In the lab, the (10-10) surface of ZnO (P63mc) shows an ionisation energy of 7.82 eV ((10-10) face). According to LDA, the B4 zinc monoxide (10-10) surface (5.7 Å film) has an ionization energy of 6.27 eV.